DFT results

When unstrained InGaP2 (alloy, F-43m) is measured, the highest zone-centre phonon is 372 cm⁻¹ (infrared transmission). With r²SCAN, we obtain for InGaP2 (space group P3m1) (+2.4% biaxial strain in the (0001) plane, other dimensions held) (remark: without LO-TO splitting) a top zone-centre optical mode of 343 cm⁻¹.
With DFT-LDA, we obtain for orthorhombic Fe3Co (space group Cmmm, orthorhombic) (+0.75% strain applied along the [001] axis) a unit cell dimension a of 2.730 angstrom, a lattice parameter b of 3.901 angstrom, a lattice parameter c of 7.856 angstrom, a mass density of 8.991 g/cm3, an average nearest-neighbor distance of 2.381 angstrom and a shortest Co nearest-neighbour distance of 2.381 angstrom.
In experiments on SiC (R3m), the volume is 10.33 Å³/atom (diffraction). Calculations on monoclinic SiC (space group Cc, monoclinic) with PET-OMAD-S (machine-learned potential) yield a volume per atom of 11 A^3/atom.
With WC, we obtain for cubic TaRu3 (space group Pm-3m, cubic) a N(E) within ~0.2 eV of EF of 1.152 states/eV per atom and an average Fermi velocity of 4.684 10⁵ m/s.